First-principles data

| Formula | Space group | Theory | Theoretical band gap [eV] | experiment |
|---|---|---|---|---|
| cubic SnSrO3 | - | r2SCANh | 3.20 | SnSrO3 (Pnma): band gap 3.9 eV (powder, 295 K, UV-Vis-NIR reflectance) |
| SnHf3N | #221 | r2SCAN+rVV10 | 0.00 | - |
| CdCsSb | #187 | HSEsol | 0.66 | - |
| TiAc2O2N2 | #139 | r2SCANh | 1.54 | - |